Crystal	Symmetry	System	Method	Computed Eg [eV]	experiment
ScLuTi2O6	P-3m1	-	DFT-r2SCAN	0.00	-
InGaO3	Cm	-1.5% uniaxial strain along [010]	HSE06@PBE	2.76	unstrained InGaO3 (β-Ga2O3 type, C2/m): band gap 3.3 eV (approximate)
MgMn4S6	R-3	-1.2% biaxial strain in the (0001) plane	DFT-PBE	0.00	-
anti-CdCl2-type cesium monoxide	-	+2.4% biaxial strain in the (0001) plane, other dimensions held	HSE06@PBE	2.13	unstrained Cs2O (R-3m): band gap 2.0 eV
Mg3Zn5O8	Pm	+1.5% shear strain between [001] and [010]	PBE0@PBE	4.01	-
Zn2SbAsO7	C2/m	on the lattice of Zn2VAsO7	DFT-HSE06	3.23	-
KSrCO3F	P-6m2	-0.75% uniaxial strain along [0001]	DFT-r2SCAN	4.74	unstrained KSrCO3F (P-6m2): optical gap 6.36 eV (single crystal, UV transmission cut-off wavelength)
TiCrWN3	P3m1	at 6 GPa	LAK	0.00	-